Calculations on B2 MgTl ((001) in-plane biaxial strain of +0.75%) with PET-MAD-S 1.6 (machine-learned potential) (remark: without LO-TO splitting) yield an ω_max(Γ) of 147 cm^-1.
Calculations on ZrSiGe2 [P3m1] with DFT (LDA) (remark: without LO-TO splitting) yield an ω_max(Γ) of 348 cm^-1.
Calculations on α-quartz SiO2 ((0001)-plane biaxial strain: -1.5%, cell clamped out of plane) with DFT-PBE (remark: without LO-TO splitting) yield an ω_max(Γ) of 1124 cm^-1. As measured, unstrained SiO2 (P3221) has a highest zone-centre phonon of 1157 cm⁻¹ (1.5 K, infrared reflectivity fit).
With SevenNet-l3i5 (machine-learned potential), we obtain for MnFeCoNi [Pmmm] (remark: doubtful: it relaxed to a cell whose proportions differ from the given one's by over 8%; without LO-TO splitting) an ω_max(Γ) of 271 cm^-1.
Calculations on a sheet of MoSeTe (+2.4% biaxial strain in its plane) with Stillinger-Weber (force field) (remark: without LO-TO splitting) yield an ω_max(Γ) of 379 cm^-1.
Calculations on CaZn5O6 [P3m1] with DFT-PBEsol (remark: without LO-TO splitting) yield an ω_max(Γ) of 602 cm^-1.
With DFT-PBE, we obtain for ordered GeZr0.5Ti0.5O3 [Fm-3m] (remark: without LO-TO splitting) an ω_max(Γ) of 857 cm^-1.
With PET-OMat-S (machine-learned potential), we obtain for In3AsSb2 [Imm2] (at 1 GPa) (remark: without LO-TO splitting) an ω_max(Γ) of 203 cm^-1.